DFT-PBE gives the (11-20) surface of RhCo2 (space group P-3m1) (5.2 Å film) a DOS within ~0.2 eV of EF of 1.174 states/eV per atom, a spin polarization ratio near the Fermi energy of -59.42 % and a largest atomic spin magnetic moment of 1.950 Bohr magnetons.
DFT-PBEsol predicts that V2RuFe (space group P4/mmm) (remark: without LO-TO splitting) has an ω_max(Γ) of 302 cm⁻¹.
DFT-PBEsol predicts that trigonal GeSiCSn(11-20) (space group P3m1) (7.5 Å film) has an ionization energy of 4.59 eV.
HSE06@PBE gives the (11-20) surface of SrPbF4 (space group R-3m) (8.4 Å film) an electron affinity of 1.22 eV.
DFT-PBE predicts that a sheet of GeTe has an a of 4.246 Å, a b-axis lattice constant of 4.371 Å, a mean nearest-neighbor separation of 2.732 Å, a thickness t measured between outermost atomic centres of 3.034 Å and an average bond length from Te to its 3 closest atoms of 2.832 Å.
DFT-PBE predicts that orthorhombic hafnium zirconium oxide HfZrO₄ (space group Pmmn) (remark: doubtful: it includes the strain energy of another functional's geometry) has a formation enthalpy of -3.40 eV/atom.
DFT (LDA) predicts that substitutional In on the Sn site (site 1 of 4) in trigonal Sn₄Ge₉Si₃ (space group P3m1) (25% In) (remark: doubtful) has a net spin magnetic moment per cell of 0.090 Bohr magnetons and a largest atomic spin magnetic moment of 0.057 Bohr magnetons.
DFT-r2SCAN gives substitutional Ru on the Nb site in hexagonal vanadium niobium sulfide VNbS₄ (space group P-6m2) (1 in 4) a DOS within ~0.4 eV of EF of 0.201 states/eV per atom, a spin polarization ratio near the Fermi energy of -4.84 %, a net spin magnetic moment per cell of 4.584 Bohr magnetons and a largest atomic spin magnetic moment of 1.002 Bohr magnetons.
MACE-MPA-0 (machine-learned potential) predicts that monoclinic lithium sodium silver oxide LiNaAg₂O₂ (space group C2/c) has a bulk modulus K of 52 GPa.
PET-OMAD-S+D3(BJ) (machine-learned potential) predicts that a two-dimensional structure of monoclinic hafnium tin sulfide HfSn₂S₆ (space group C2/m) (1 layer) has a formation enthalpy of -0.81 eV/atom.
DFT-PBEsol gives Al substituting for Cd in CdB4Sn (space group Pmmm) (1 in 4) an energy of substitution of -0.83 eV.
DFT (LDA) gives a two-dimensional structure of Mo₂S₃Te a CBM effective mass of 0.49 mₑ.
DFT-PBEsol predicts that a neutral Si monovacancy (next to 4 Si) in trigonal SnSi₃Ge₄ (space group P3m1) (32-atom cell, from the pure elements) (remark: doubtful: it includes the strain energy of another functional's geometry) has a defect formation energy of 2.42 eV.
DFT-HSE06 gives tetragonal silver aluminum telluride AgAlTe₂ (space group I-42d) a calculated widest DOS gap near the Fermi level EF of 1.977 eV and a calculated occupied-unoccupied gap of 1.977 eV. When it is measured, the band gap is 2.3 eV.
PET-MAD-S 1.6 (machine-learned potential) predicts that substitutional Sb on the Te site in hexagonal WHfSe₂Te₂ (space group P-6m2) (1 in 8) (remark: doubtful: it includes the strain energy of another functional's geometry) has an energy of substitution of 1.44 eV.
HSE06@PBE gives substitutional Se on the S site in tetragonal cadmium indium sulfide CdIn₂S₄ (space group I4₁/amd) (1 in 16) a calculated widest DOS gap near the Fermi level EF of 1.714 eV and a calculated occupied-unoccupied gap of 1.714 eV. Experiment gives undoped CdIn2S4 (thiospinel, Fd-3m) a band gap of 2.3 eV (powder, UV-vis/NIR diffuse reflectance).